DFT results

cubic CuV2Se4 (No. 227) was studied in DFT-LDA (remark: not the ground state), where its net magnetic moment μ equals 0.41 μB per atom.
monoclinic scandium tantalate (ScTaO4) (No. 15) (pressure: 10 GPa) was studied in DFT-LDA, where its calculated minimum direct band gap equals 3.879 eV.
Within GGA-PBE, tetragonal YScAlN3 (No. 107) is found to have a direction-averaged hole mass mh (harmonic mean) of 0.407 m_0.
Ag2PbZrS4 (C2/m) was studied in PET-OMat-S (machine-learned potential), where its enthalpy of formation equals -0.69 eV per atom.
rhombohedral LaYAl2O6 (No. 155) (+0.75% biaxial strain parallel to (10-10)) was studied in MACE-MPA-0 (machine-learned potential), where its volume equals 10.9 A^3/atom.
Within MACE-MPA-0 (machine-learned potential), orthorhombic Ti3VSi4 (No. 47) is found to have a minimum optical phonon frequency ω_min at the Γ point (imaginary modes negative) of 60.57 cm-1.
InAlNSb (R3m) (-2% biaxial strain in the (0001) plane) was studied in DFT-LDA, where its a-axis lattice constant equals 3.767 Å, its c lattice constant equals 19.90 Å, its ρ equals 5.655 g/cm³, its average nearest-neighbour interatomic distance equals 2.130 Å, its shortest N–neighbor distance in the first coordination shell equals 1.846 Å and its first-shell N bond distance (max.) equals 1.846 Å.
monoclinic WCS (No. 12) was studied in MS2, where its calculated energy gap equals 0.00 eV.
Within PBE0@PBE, B1 sodium bromide (pressure: 1.5 GPa) is found to have a calculated energy gap of 6.31 eV. As measured, NaBr (Fm-3m) at ambient pressure has a band gap of 7.1 eV.
Within GGA-PBE, Na3NbS4 (I-43m) is found to have a volume of 23.3 A^3/atom.
Within PET-OMAD-S (machine-learned potential), orthorhombic AgInBi2 (No. 71) is found to have an enthalpy of formation of 0.07 eV per atom.
Within SevenNet-l3i5 (machine-learned potential), tetragonal Hf3ZrSe8 (No. 111) is found to have an enthalpy of formation of -1.07 eV per atom.
hexagonal TiReS2Te2 (No. 187) was studied in DFT-LDA, where its DOS near EF (about ±0.2 eV) equals 0.845 states/eV per atom, its degree of spin polarisation around EF equals 3.01 % and its largest on-site spin moment equals 0.067 Bohr magnetons.
Within PET-OMat-S (machine-learned potential), NbCrAlC (P63mc) is found to have a minimum optical phonon frequency ω_min at the Γ point (imaginary modes negative) of 85.90 cm-1.
Within SevenNet-l3i5 (machine-learned potential), tetragonal yttrium tantalate (YTaO4) (No. 115) (remark: without LO-TO splitting) is found to have a highest Γ-point phonon frequency of 653 cm-1. In the lab, YTaO4 (C2/c) shows a highest zone-centre phonon of 825 cm⁻¹ (powder, Raman at room temperature).
B1 zinc oxide was studied in AM05 (remark: doubtful: the result may have an error that comes from the set-up or the analysis), where its C44 equals 57.03 GPa, its Voigt-Reuss-Hill Poisson ratio ν_VRH equals 0.321, its vL (polycrystal) equals 6.026 km/s, its transverse sound velocity vt of the polycrystalline aggregate equals 3.097 km/s and its elastic Debye temperature θD equals 484.8 K. As measured, ZnO (P63mc) has a Poisson's ratio of 0.351 (ceramic, 298 K, 0.5% porosity) and a Debye temperature of 416 K. As measured, ZnO (hexagonal, point group 6mm, P63mc) has a longitudinal speed of sound of 6400 m/s (single crystal, extensional mode). As measured, ZnO (wurtzite, P63mc) has a transverse speed of sound of 2.857 km/s (single crystal, 298 K, Hill average from single-crystal constants, ultrasonic pulse).
Within LAK, YAl2N3 (P3m1) is found to have a volume of 13.0 A^3/atom.
An ultrathin sheet of Hf2S3Se (εyy = +3%, other strain components zero, y in-plane and ⊥ shortest lattice vector) was studied in HSE06@PBE, where its calculated energy gap equals 1.91 eV.
Within GGA-PBEsol, cubic Fe5Co3 (No. 229) (-0.8% biaxial strain parallel to (001)) is found to have a net magnetic moment μ of 2.28 μB per atom.
Within PET-OMat-S (machine-learned potential), orthorhombic RuNiCuAl3 (No. 38) is found to have a GH of 42.56 GPa, a Hill-averaged Young's modulus of 117.1 GPa, a Voigt-Reuss-Hill Poisson ratio ν_VRH of 0.376, a vL (polycrystal) of 5.733 km/s, a transverse sound velocity vt of the polycrystalline aggregate of 2.558 km/s and an elastic Debye temperature θD of 365.9 K.
trigonal CsTlI2 (No. 164) was studied in GGA-PBE, where its volume equals 52.5 A^3/atom.
Within rev-vdW-DF2, tetragonal K2NaBiF6 (No. 123) (pressure: 6 GPa) is found to have a calculated energy gap of 3.22 eV.
tetragonal Ba2CaReS6 (No. 87) (-2% [001] uniaxial strain) was studied in GGA-PBEsol, where its mean strain normal to the load axis equals 0.722 %.
orthorhombic NaLaHf2O6 (No. 44) was studied in HSE06@PBE, where its calculated minimum direct band gap equals 6.005 eV.